CuBiNF (space group P3m1) / PBE+D3(BJ) / E_f -0.16 eV atom⁻¹
Pd2Au2In3Sn intermetallic (space group Amm2), +1.2% uniaxial strain along [001] / PBEsol / atomic volume 19.5 Å³ per atom
ordered LiTa0.5Nb0.5O3 (space group R3) / HSE06@PBE / calculated band-gap energy 6.05 eV
AgInBr2 (space group P-3m1), +4.5% biaxial strain in the (0001) plane, other dimensions held / optB88-vdW / elastic strain energy 23.96 meV per atom / average in-plane normal stress (+ tensile, − compressive) 2.639 GPa
Al2NP (space group R3m), +1.5% biaxial strain in the (0001) plane, other dimensions held / CHGNet 0.3.0 (machine-learned potential) (remark: doubtful: it relaxed to a cell whose proportions differ from the given one's by over 8%) / elastic strain energy 4.007 meV per atom / average in-plane normal stress (+ tensile, − compressive) 2.670 GPa
ordered ZnS0.875Se0.125 (space group Pm), +1.5% uniaxial strain along [010] / Stillinger-Weber (force field) / atomic volume 20.4 Å³ per atom
Ag3VO4 (space group I-42m), at 4 GPa / PBE / a 4.958 Å / lattice constant c 9.752 Å / ρ 6.077 g/cm³ / average nearest-neighbor distance 1.947 Å / average Ag-site bond length (4 nearest neighbors) 2.299 Å
ordered In0.25Ga0.25Al0.5Sb (space group Cm) / r2SCAN / average electron effective mass 0.07 m0
AlBNP (space group Pmm2) / LDA (remark: doubtful: it includes the strain energy of another functional's geometry) / E_f 0.16 eV atom⁻¹
GeHf3O8 (space group Cmmm) / r2SCAN / average electron effective mass 0.58 m0
La2FeAlO6 (space group R-3), +1.5% biaxial strain in the (0001) plane / PBEsol / atomic volume 11.1 Å³ per atom
SiPCl (space group Ima2), at 1 GPa / PBE+D3(BJ) (remark: doubtful) / hole effective mass (harmonic mean over directions) 2.083 m0
vanadium ditelluride, two-dimensional crystal, on the lattice of CrTe2 / PW91 / net magnetic moment μ 0.00 μB per atom
ordered Hf0.5Zr0.5O2 (space group C2/m) / PBE / lowest Γ-point phonon frequency excluding acoustic modes (imaginary reported as negative) 67.63 1/cm
PtPd2NiGe2 (platinum palladium nickel germanide) (space group P-4m2) / PBEsol / atomic volume 14.5 Å³ per atom
K4NaAgCl6 (space group Cmmm), +1.12% shear strain between [010] and [001] / revPBE+D3(BJ) / average electron effective mass 0.54 m0
ordered InAs0.75Sb0.25 (space group Amm2), -3% biaxial strain in the (001) plane / PBEsol / a 4.253 Å / b 8.514 Å / lattice constant c 12.80 Å / ρ 5.773 g/cm³ / average nearest-neighbor distance 2.638 Å / min. As–1NN distance 2.604 Å
Fe2Pt3Ni3 intermetallic (space group P4mm), +1% biaxial strain in the (001) plane / EAM (force field) / atomic volume 12.2 Å³ per atom
lithium tantalate (space group C2/c) / MACE-MPA-0 (machine-learned potential) / atomic volume 12.5 Å³ per atom [lab value: LiTaO3 (R3c): volume = 10.57 Å³/atom (293 K, diffraction)]
Ag2CuSn intermetallic (space group P3m1), at 2.5 GPa / PBEsol (remark: doubtful: the k-mesh, or the interpolation on it, may be too coarse) / density of electronic states g(E) within roughly 0.2 eV on either side of the Fermi level 0.337 states/eV per atom / mean Fermi velocity ⟨v_F⟩ 9.324 10⁵ m/s
K3NaCrCl6 (potassium sodium chromium chloride) (space group R-3m) / PBEsol / atomic volume 28.2 Å³ per atom
NbMoO5 (space group Amm2), +2% biaxial strain in the (010) plane / PBEsol / maximum distance from O to its first-shell neighbors 2.077 Å / ε_zz (z normal to the (010) plane) -1.230 %
trinickel aluminide (space group P-3m1) / r2SCAN (remark: doubtful) / density of electronic states g(E) within roughly 0.4 eV on either side of the Fermi level 0.992 states/eV per atom
NiAuSn8 (space group C222), +4.5% uniaxial strain along [001], other dimensions held / r2SCAN / calculated band-gap energy 0.00 eV